Compound	Space group	Theory	Remark	Result	experimental value
Cd(H2PO2)2	C2/c	DFT-HSE06	-	electronic permittivity 2.66; refractive index 1.63; birefringence 0.044; reflectance below the gap 0.058; electronic polarisability 11.0 Å³ per formula unit	-
SnTa2O6	No. 12	DFT-r2SCAN	has imaginary modes	electronic permittivity 4.89; refractive index 2.21; birefringence 0.196; reflectance below the gap 0.142; electronic polarisability 17.6 Å³ per formula unit; highest polar longitudinal frequency 842 cm-1	SnTa2O6 (C2/c): refractive index = 2.388 (at 589 nm, least principal value)
Y2RuO6	No. 14	DFT-HSE06	-	electronic permittivity 5.49; refractive index 2.34; birefringence 0.093; reflectance below the gap 0.161; electronic polarisability 16.5 Å³ per formula unit	-
MgCdS2	No. 8	DFT-HSE06	-	electronic permittivity 4.38; refractive index 2.09; birefringence 0.008; reflectance below the gap 0.125; electronic polarisability 12.1 Å³ per formula unit	-
Pb2ZrTiO6	No. 99	DFT-r2SCAN	-	electronic permittivity 5.77; ionic permittivity 106; refractive index 2.40; birefringence 0.067; reflectance below the gap 0.170; electronic polarisability 20.2 Å³ per formula unit	PbZr0.5Ti0.5O3 (alloy, P4mm): refractive index = 2.54 (film, ellipsometry at 633 nm); PbZr0.5Ti0.5O3 (perovskite, P4mm): electronic permittivity = 5.64 (film, spectroscopic ellipsometry)
La2AlCrO6	No. 12	DFT-HSE06	-	electronic permittivity 4.52; refractive index 2.13; birefringence 0.034; reflectance below the gap 0.130; electronic polarisability 14.6 Å³ per formula unit	-
Y6CoBr10	No. 2	DFT-HSE06	-	electronic permittivity 5.13; refractive index 2.27; birefringence 0.191; reflectance below the gap 0.150; electronic polarisability 70.9 Å³ per formula unit	-
ZnSbF5	No. 14	DFT-r2SCAN	-	electronic permittivity 2.71; ionic permittivity 7.90; refractive index 1.65; birefringence 0.059; reflectance below the gap 0.060; electronic polarisability 8.48 Å³ per formula unit	-
BaSr4O5	C2/m	DFT-HSE06	-	electronic permittivity 3.44; refractive index 1.86; birefringence 0.002; reflectance below the gap 0.090; electronic polarisability 19.3 Å³ per formula unit	-
K2SrP2O7	P21/c	DFT-HSE06	-	electronic permittivity 2.36; refractive index 1.54; birefringence 0.007; reflectance below the gap 0.045; electronic polarisability 13.8 Å³ per formula unit	-
melilite-type Ba2ZnGe2OS6	-	DFT-r2SCAN	-	electronic permittivity 4.42; ionic permittivity 3.96; refractive index 2.10; birefringence 0.042; reflectance below the gap 0.126; electronic polarisability 38.3 Å³ per formula unit	-